Simulation summary

compound  symmetry  system  method  result  lab value
cubic barium hafnium sulfide  -  -  PBEsol  ρ 5.630 g/cm^3; mean NN distance 2.682 angstrom; length of lattice vector a 4.953 angstrom; minimum Hf–neighbor distance d_min 2.476 angstrom  -
ScGaN₂  R-3m, #166  on the lattice of InGaN2  PBE  elastic tensor component C11 324.0 GPa; elastic tensor component C12 96.46 GPa; elastic tensor component C13 34.10 GPa; elastic tensor component C33 347.4 GPa; elastic tensor component C44 34.50 GPa  -
orthorhombic palladium disulfide  -  -  rVV10  volume 19.8 Å3/atom  volume = 18.99 Å³/atom (diffraction)
HfGe₂SiO₈  Imm2, #44  at 4 GPa  LDA  volume 9.5 Å3/atom  -
Ti₂SnO₆  C2, #5  -  PBE0  calculated band gap 6.08 eV  -
GaBNAs  P3m1, #156  -  rev-vdW-DF2  D(E) averaged from about 0.2 eV below to about 0.2 eV above E_F 0.232 states/eV per atom; ⟨v_F⟩ 9.743 10⁵ m/s  -
WReO₆  P4/mmm, #123  at 3 GPa  LAK  D(E) averaged from about 0.2 eV below to about 0.2 eV above E_F 0.163 states/eV per atom  -
HfTiZr₂O₈  I-42m, #121  -  PBEsol  minimum optical phonon frequency ω_min at the Γ point (imaginary modes negative) 100.8 cm-1; mean high-frequency relative permittivity 5.671; orientationally averaged refractive index in the long-wavelength limit 2.381; optical birefringence (extraordinary minus ordinary) -0.149  -